Calculations on K4HfCO6 (Imm2) with CHGNet 0.3.0 (machine-learned potential) yield a cell volume per atom of 18.3 A^3/atom.
Calculations on hafnium oxide (HfO₂) (Pbca, #61) with r2SCAN yield a cell volume per atom of 13.0 A^3/atom. In experiments on HfO2 (Pbca), the volume is 11.04 Å³/atom (diffraction).
With PBE, we obtain for ordered In₀.₅Al₀.₅N (I4₁/amd, #141) (P = 9 GPa) a cell volume per atom of 10.4 A^3/atom.
Calculations on zinc sulfide (ZnS) (P3m1, #156) with PBEsol yield a cell volume per atom of 19.2 A^3/atom. Experiment gives ZnS (P63mc) a volume of 19.81 Å³/atom (diffraction).
With r2SCAN, we obtain for Ba₃Hf₂SnO₉ (Cmmm, #65) (P = 10 GPa) a cell volume per atom of 13.6 A^3/atom.
Calculations on InGaAl₄P₆ (P3m1, #156) with PET-OMat-S (machine-learned potential) yield a cell volume per atom of 21.7 A^3/atom.
Calculations on Au₃Ag₃Sb₂ (P-6m2, #187) with PBEsol yield a cell volume per atom of 18.8 A^3/atom.
Calculations on willemite-II silicon nitride (I-43d, #220) with MACE-MPA-0 (machine-learned potential) yield a cell volume per atom of 9.8 A^3/atom. Experimentally, Si3N4 (P63/m) has a volume of 10.40 Å³/atom (295 K, diffraction).
With PBE, we obtain for ordered Cd₀.₅Hg₀.₅Se (Pmn2₁, #31) a cell volume per atom of 30.2 A^3/atom.
Calculations on hcp zirconium (biaxial ε_∥ = -1.5%, (10-10) plane) with PET-OMat-S (machine-learned potential) yield a cell volume per atom of 23.1 A^3/atom. Experimentally, unstrained Zr (P63/mmc) has a volume of 23.28 Å³/atom (diffraction).
With PBE+D3(BJ), we obtain for ordered RuBr₁.₅I₁.₅ (Amm2, #38) (biaxial ε_∥ = -0.8%, (100) plane) a cell volume per atom of 28.3 A^3/atom.
With GFN1-xTB (tight binding), we obtain for germanium carbide (GeC) (P6₃/mmc, #194) (remark: doubtful: it relaxed to a cell whose proportions differ from the given one's by over 8%) a cell volume per atom of 19.2 A^3/atom.
With r2SCAN, we obtain for niobium digermanide (NbGe₂) (I4/mmm, #139) a cell volume per atom of 16.3 A^3/atom.
Calculations on Co₂Pd (P-3m1, #164) with LDA yield a cell volume per atom of 11.7 A^3/atom.
Calculations on CaMn2Ge2 (I4/mmm) with PBE yield a cell volume per atom of 17.5 A^3/atom. Experimentally, it has a volume of 18.92 Å³/atom (diffraction).
With PBEsol, we obtain for ScAlSe₃ (P6₃/mmc, #194) a cell volume per atom of 23.3 A^3/atom.
Calculations on Ni₄Sb₃S₅ (R3, #146) with MACE-MPA-0 (machine-learned potential) yield a cell volume per atom of 17.1 A^3/atom.
With PET-OMat-S (machine-learned potential), we obtain for IrCo (P6₃/mmc, #194) (biaxial ε_∥ = +3.6%, (0001) plane) (remark: not the ground state) a cell volume per atom of 13.6 A^3/atom.
With PW91, we obtain for Ag₅InSnSb (Pmm2, #25) (biaxial ε_∥ = -3%, (001) plane) a cell volume per atom of 21.1 A^3/atom.
With PET-OMat-S (machine-learned potential), we obtain for Li3Zr2Ir3B (R3m) a cell volume per atom of 14.2 A^3/atom.
With r2SCAN, we obtain for Al₂NP (P-4m2, #115) (Pm site ordering, fraction of unlike pairs = 67%) a cell volume per atom of 14.8 A^3/atom.
With PBEsol, we obtain for Cs₂CuScCl₆ (P-3m1, #164) (biaxial ε_∥ = -1.5%, (11-20) plane) a cell volume per atom of 26.3 A^3/atom.
With optB88-vdW, we obtain for cubic perovskite lead metastannate (Pm-3m, #221) a cell volume per atom of 14.4 A^3/atom. Measurements on PbSnO3 (Fd-3m) find a volume of 15.39 Å³/atom (diffraction).
With PBEsol, we obtain for cubic BaSnO3 (Pm-3m) a cell volume per atom of 14.1 A^3/atom. Measurements on it find a volume of 13.87 Å³/atom (diffraction).
Calculations on LiTiV₂O₆ (Cm, #8) (biaxial ε_∥ = -0.8%, (100) plane) with PET-OMat-S (machine-learned potential) yield a cell volume per atom of 10.9 A^3/atom.
With PBE+U, we obtain for Ba₃LaMn₂O₈ (Amm2, #38) a cell volume per atom of 14.9 A^3/atom.
Calculations on Al6P5As (P3m1) (+1% biaxial strain in the (0001) plane) with CHGNet 0.3.0 (machine-learned potential) yield a cell volume per atom of 21.4 A^3/atom.
With PBE, we obtain for MgAl₂ZrO₆ (R32, #155) a cell volume per atom of 9.7 A^3/atom.
Calculations on kyanite (Al₂SiO₅) (P = 1.5 GPa) with PBEsol yield a cell volume per atom of 9.2 A^3/atom. In experiments on Al2SiO5 (P-1) at ambient pressure, the volume is 9.14 Å³/atom (diffraction).
With PBE, we obtain for HfZrSe4 (P4/nbm) a cell volume per atom of 24.1 A^3/atom.
Calculations on MgO (Fm-3m) (-0.8% uniaxial strain along [111]) with PET-OMat-S (machine-learned potential) yield a cell volume per atom of 9.6 A^3/atom. In experiments on unstrained MgO (Fm-3m), the volume is 9.44 Å³/atom (diffraction).
With r²SCAN+rVV10, we obtain for AgSbNb2O7 (I-4m2) (at 2.5 GPa) a cell volume per atom of 14.0 A^3/atom.